Calculated properties

| Formula | Space group | Case | Method | Remark | Result | observed |
|---|---|---|---|---|---|---|
| Heusler MnFe2Al | - | - | OFR2 | not the ground state | electronic density of states near the Fermi level (within about 0.4 eV) 0.661 states/eV per atom; spin polarisation near the Fermi level 70.38 %; maximum local spin moment 2.197 μ_B | - |
| Ba8Sr6Ir | R-3 | neutral Sr vacancy, 30-atom cell | DFT-HSE06 | - | electronic density of states near the Fermi level (within about 0.4 eV) 1.040 states/eV per atom | - |
| MgCd2Sn3O6 | P1 | Ga substituting for Cd (site 1 of 2), 1 in 4 | HSE06+D3(BJ) | - | computed widest DOS gap near the Fermi level EF 2.256 eV; computed E_gap (HOMO-LUMO) 0.000 eV | - |
| Hf3Cu4Si2 | P-62m | neutral Hf-on-Cu antisite (12-fold site), 27-atom cell, from the pure elements | DFT-r2SCAN | - | defect formation energy 1.48 eV | - |
| Bi2AsS2 | C2/m | Sb substituting for Bi (3-fold site), 8.33% Sb | DFT-HSE06 | - | unit-cell parameter a 10.95 Å; b 4.051 Å; lattice constant c 12.86 Å; mean dopant–neighbour distance over the 3 closest atoms 2.617 Å; volume change per atom -0.177 % | - |
| (010)-oriented Ti2V2C3 surface | C2/m | 6.0 Å film | DFT-HSE06 | - | computed VBM–CBM gap 0.00 eV | - |
| Rb6Ag3Cr3Se2Cl16 | P1 | close pair | PET-OMat-S (machine-learned potential) | - | pair binding energy (negative = bound) -1.216 eV | - |
| (100)-oriented CaRuB surface | P4/nmm | 9.9 Å film | DFT-r2SCAN | - | electronic density of states near the Fermi level (within about 0.2 eV) 0.525 states/eV per atom | - |
| ordered Ga0.125Al0.875Sb | P3m1 | Ti substitutional on Al (TiAl) (site 3 of 7), 1 in 21 | DFT-HSE06 | doubtful | computed widest DOS gap near the Fermi level EF 0.478 eV | - |
| LaScCo2GeSi | Imm2 | - | r2SCAN+rVV10 | - | volume per atom 18.1 A^3/atom | - |
| Zr3GaSe | Cmcm | - | DFT-r2SCAN | - | formation energy -0.84 eV per atom | - |
| CaF2 | P-62m | neutral H interstitial, 27-atom cell | DFT-r2SCAN | - | greatest distance moved by any host atom 0.561 Å | - |
| 2H-chromium disulfide | - | - | DFT-HSE06 | - | computed widest DOS gap near the Fermi level EF 0.998 eV; computed E_gap (HOMO-LUMO) 0.998 eV | - |
| CrIr2 | P-62m | neutral missing Ir atom (VIr) (12-fold site), 27-atom cell, Cr-rich | DFT-r2SCAN | - | defect formation energy 2.04 eV | - |
| Cs2AuAs | Cmcm | neutral Cs vacancy, 32-atom cell, from the pure elements | DFT-HSE06 | doubtful: it includes the strain energy of another functional's geometry | defect formation energy 1.11 eV | - |
| (001)-oriented ScNi2Ge3 surface | I4/mmm | 11.9 Å film | HISS | doubtful: it includes the strain energy of another functional's geometry | E_surf 1.57 J/m2 | - |
| (10-10)-oriented La2Sc surface | R32 | 5.3 Å film | DFT-r2SCAN | - | computed VBM–CBM gap 0.00 eV | - |
| (100)-oriented Cs2NiCl5 surface | I4mm | 7.2 Å film | DFT-PBEsol | - | maximum local spin moment 0.646 μ_B | - |
| Zr2NiGe2 | C2/m | (001) surface, 8.5 Å film | DFT-PBEsol | - | work function Φ 3.77 eV | - |
| (10-10)-oriented Mo2GaC MAX phase surface | P6_3/mmc | 13.1 Å film | DFT-PBEsol | - | work function Φ 4.19 eV | - |
| CaSb2F12 | C2 | - | DFT (LDA) | - | electron band mass 0.83 m_e | - |
| titanium trisulfide | P2_1/m | Rh substitutional on S (RhS) (site 2 of 3), 1 in 24 | HSE06+D3(BJ) | - | computed widest DOS gap near the Fermi level EF 0.379 eV; computed E_gap (HOMO-LUMO) 0.379 eV; net spin magnetisation per cell 1 μ_B; maximum local spin moment 0.772 μ_B | undoped TiS3 (P21/m): optical gap 1.0 eV (rounded literature value) |
| In4Ga3As7 | Cm | Al substitutional on In (AlIn) (site 3 of 4), 1 in 12 | DFT-HSE06 | - | computed widest DOS gap near the Fermi level EF 0.697 eV; computed E_gap (HOMO-LUMO) 0.697 eV | - |
| BiTeS2O | P4/nmm | - | DFT-HSE06 | - | electronic density of states near the Fermi level (within about 0.2 eV) 0.138 states/eV per atom | - |